Computed values

Calculations on ordered LiTa0.5Nb0.5O3 [R3] with PBE yield an enthalpy of formation of -2.7 eV/atom.
Calculations on the Pd-Ni compound PdNi3 [Pmmm] with revTPSS yield a DOS within ~0.2 eV of EF of 1.455 states/eV per atom, an average Fermi velocity of 2.422 10⁵ m/s, a spin polarization near EF of -78.16 % and a largest local magnetic moment (spin contribution) of 0.741 μB.
Calculations on rhombohedral Al4C3 [R-3m] (+1.5% biaxial strain in the (0001) plane) with PBEsol yield an out-of-plane strain normal to (0001) of -0.433 %.
With PBEsol, we obtain for ZrNbCN [R3m] (+1% uniaxial strain along [11-20]) an a-axis length of 3.188 Å, a c lattice constant of 15.62 Å, a ρ of 7.567 g/cm³, a mean NN distance of 2.231 Å, a minimum first-shell coordination distance d_min of Nb of 2.203 Å and a d_max from Nb to its first coordination shell of 2.261 Å.
Calculations on K5AgS3 [P-62m] (+0.5% biaxial strain in the (0001) plane) with PBE yield an out-of-plane strain normal to (0001) of -0.011 %.
Measurements on Ni (fcc, Fm-3m) at ambient pressure find an ordered moment of 0.6 μB (for Ni, 0 K, neutron diffraction). With WC, we obtain for body-centered cubic Ni (at 4.5 GPa) a DOS within ~0.2 eV of EF of 1.778 states/eV per atom, an average Fermi velocity of 2.630 10⁵ m/s, a spin polarization near EF of -47.61 %, a largest local magnetic moment (spin contribution) of 0.515 μB and an enthalpy relative to hcp of 75.62 meV atom⁻¹.
Experimentally, CuO (C2/c) has a volume of 10.11 Å³/atom (diffraction). Calculations on CuO [P42/mmc] with PET-MAD-S 1.6 (machine-learned potential) yield an atomic volume of 11 Å3/atom.
With SevenNet-0+D3(BJ) (machine-learned potential), we obtain for Hf3S4Se2 [Cm] (remark: without LO-TO splitting) a highest-frequency Γ mode without LO–TO splitting of 323 cm^-1.
With PBE, we obtain for the Pr-Fe-Ni-Al compound Pr3FeNi7Al [P6_3/mmc] an enthalpy of formation of -0.3 eV/atom.
With MACE-MPA-0 (machine-learned potential), we obtain for Na2AlBZrO6 [R3m] an atomic volume of 13 Å3/atom.
With PBE, we obtain for GeHf2N4 [P21/m] an electron band mass of 0.42 m_0.
With PBE, we obtain for Si2GeO6 [C2] (+1.5% uniaxial strain along [100], other dimensions held) an electron band mass of 0.55 m_0.
In the lab, unstrained MnTe (NiAs type, P63/mmc) shows an ordered moment of 5 μB (for Mn). Calculations on manganese telluride (MnTe) [P6_3/mmc] (+2.4% biaxial strain in the (0001) plane) with LDA yield a DOS within ~0.2 eV of EF of 1.152 states/eV per atom, an average Fermi velocity of 2.450 10⁵ m/s, a spin polarization near EF of -23.26 %, a largest local magnetic moment (spin contribution) of 1.872 μB, an E_strained − E_unstrained of 8.979 meV atom⁻¹ and a mean in-plane normal stress in the tension-positive convention of 3.510 GPa.
Calculations on FeB-type TiSi [Pnma] (+2.4% shear strain between [100] and [010]) with PBE yield a DOS within ~0.2 eV of EF of 0.316 states/eV per atom, an E_strained − E_unstrained of 3.941 meV atom⁻¹ and a shear stress component of 3.521 GPa.
With PBE, we obtain for Y2FeAlO6 [Fm-3m] (at 20 GPa) an atomic volume of 10 Å3/atom.
With SevenNet-l3i5 (machine-learned potential), we obtain for ordered Rb0.5Li0.5TaO3 [R3m] an atomic volume of 13 Å3/atom.